Simulation summary

compound & symmetry & case & method & remark & result & experiment \\
\hline
(110) niobium phosphide surface & I41md & 8.2 Å slab & DFT-PBEsol & - & surface energy 2.5 J/m² & - \\
ThRu2 & I41/amd & Fe-on-Ru substitution (Fe_Ru), biaxial ε_∥ = +1% on (001), doping level 1/16 & DFT-PBEsol & - & lattice constant a 5.406 Å; lattice constant c 7.395 Å; mean distance from the doped site to its 6 nearest neighbours 2.586 Å; change in volume per atom -0.569 % & - \\
6H-silicon carbide & P63mc & P-on-C substitution (P_C) (site 3 of 3), 1 out of 24 & DFT-r2SCAN & - & lattice constant a 3.103 Å; lattice constant c 15.25 Å; mean distance from the doped site to its 4 nearest neighbours 2.162 Å; change in volume per atom 2.525 % & - \\
BiSbSeTe2 & R3m & - & PBEsol+D3 & - & formation energy -0.2 eV per atom & - \\
(001) titanium mononitride surface & - & 6.4 Å slab & DFT-PBE & - & mean distance to the nearest neighbour 2.062 Å; distance between the film's outermost nuclei 4.395 Å; shortest distance between two atoms 1.993 Å & - \\
wurtzite GaN & P63mc & - & MS2 & - & calculated band gap 1.8 eV & band gap = 3.4 eV (wurtzite, optical) \\
Gd4LuSc3O12 & P-1 & - & DFT-PBE & doubtful & mean electron effective mass 4.94 electron masses & - \\
cubic perovskite STO & - & Y-on-Sr substitution (Y_Sr), 1 out of 8 & DFT-PBEsol & doubtful & substitution energy -0.2 eV & - \\
(100) orthorhombic lithium gallium sulfide surface & - & 16.4 Å slab & MACE-MPA-0 (machine-learned potential) & - & surface energy 0.5 J/m² & - \\
In2GaPAs2 & Imm2 & Cd-on-In substitution (Cd_In) (next to 4 As), 1 out of 10 & DFT-r2SCAN & - & calculated widest gap near the Fermi level 0.235 eV; calculated gap between filled and empty levels 0.000 eV & - \\
(11-20) ordered ZnSe0.2Te0.8 surface & R3m & 4.2 Å slab & DFT-PBE & - & electron affinity 2.7 eV & - \\
(11-20) ordered Cd0.5Mg0.5S0.5Se0.5 surface & R3m & 8.3 Å slab & MACE-MPA-0 (machine-learned potential) & - & surface energy 0.3 J/m² & - \\
ordered Sn0.25Ge0.75Se & Pm-3m & - & MACE-MPA-0 (machine-learned potential) & - & formation energy -0.3 eV per atom & - \\
TiAl2 & - & (001) film, approx. thickness 12 Å, Pt instead of the outermost Al & DFT-PBEsol & - & density of states at the Fermi level 0.670 states/eV per atom & - \\
FeB-type titanium monosilicide & Pnma & - & PET-OMAD-S (machine-learned potential) & - & formation energy -0.9 eV per atom & formation enthalpy = -159 kJ/mol \\
(10-10) GaAl5N6 surface & P31m & 9.4 Å slab & WC & - & electron affinity 3.0 eV & - \\
proustite (silver thioarsenite) & - & neutral missing Ag atom (v_Ag), 28-atom host supercell, chemical potentials taken from the elemental phases & DFT-PBE & doubtful: it includes the strain energy of another functional's geometry & formation energy -0.1 eV & - \\
VSnS4 & P2/m & - & PBE+D3(BJ) & - & volume 19 Å³ per atom & - \\
palladium diselenide & Pa-3 & Cu-on-Pd substitution (Cu_Pd), 1 out of 8 & PET-OMat-S (machine-learned potential) & - & substitution energy 0.5 eV & - \\
ordered Sn0.25Ge0.25Si0.5O2 & Pm & Al-on-Si substitution (Al_Si) (site 1 of 2), 12.5% Al-doped & DFT-r2SCAN & - & lattice constant a 4.372 Å; lattice constant b 2.873 Å; lattice constant c 8.880 Å; mean distance from the doped site to its 6 nearest neighbours 1.906 Å; change in volume per atom 0.958 % & - \\
CoMnAs2 & Pmn21 & (100) surface, 6.9 Å film & DFT-PBE & - & mean distance to the nearest neighbour 2.335 Å; distance between the film's outermost nuclei 5.575 Å; shortest distance between two atoms 2.246 Å & - \\
Li4NF & I41/a & neutral missing F atom (v_F), 24-atom host supercell, chemical potentials taken from the elemental phases & DFT-r2SCAN & doubtful: it includes the strain energy of another functional's geometry & formation energy 6.6 eV & - \\
TiCoGe & P31m & neutral N interstitial (N_i), 27-site supercell & DFT-PBE & - & density of states within about 0.4 eV of the Fermi level 0.756 states/eV per atom; spin polarisation near the Fermi level 2.25 %; net spin moment of the cell 1.366 μB; largest spin moment on one atom 0.462 μB & - \\
CSi5 & P3m1 & - & DFT-PBEsol & - & lattice constant a 3.574 Å; lattice constant c 9.012 Å & - \\
AlScO3 & C2/m & - & DFT-PBE & - & mean distance from Sc to its 4 nearest neighbours 2.061 Å & - \\
ordered Ta0.5Nb0.5P & Pc & - & PET-MAD-S 1.6+D3(BJ) (machine-learned potential) & - & bulk modulus 173 GPa & - \\
(10-10) wurtzite magnesium telluride surface & P63mc & 7.9 Å slab & PBEsol+D3 & doubtful: it includes the strain energy of another functional's geometry & surface energy 0.4 J/m² & - \\
(100) ordered W0.5Mo0.5N surface & Imm2 & 7.2 Å slab & DFT-PBE & - & density of states within about 0.2 eV of the Fermi level 0.647 states/eV per atom & - \\
(010) ordered Al0.75In0.25N surface & Cm & 8.0 Å slab & WC & doubtful: it includes the strain energy of another functional's geometry & surface energy 1.9 J/m² & - \\
HfFeSi & Pnma & (010) surface, 7.9 Å film & PET-OMat-S (machine-learned potential) & - & surface energy 2.4 J/m² & - \\
Ag3Sb & Pmmn & - & DFT-PBE & - & density of states within about 0.2 eV of the Fermi level 0.214 states/eV per atom & - \\
AgAl4 & C2/m & (100) surface, 8.2 Å film & DFT-PBEsol & - & work function 4.2 eV & - \\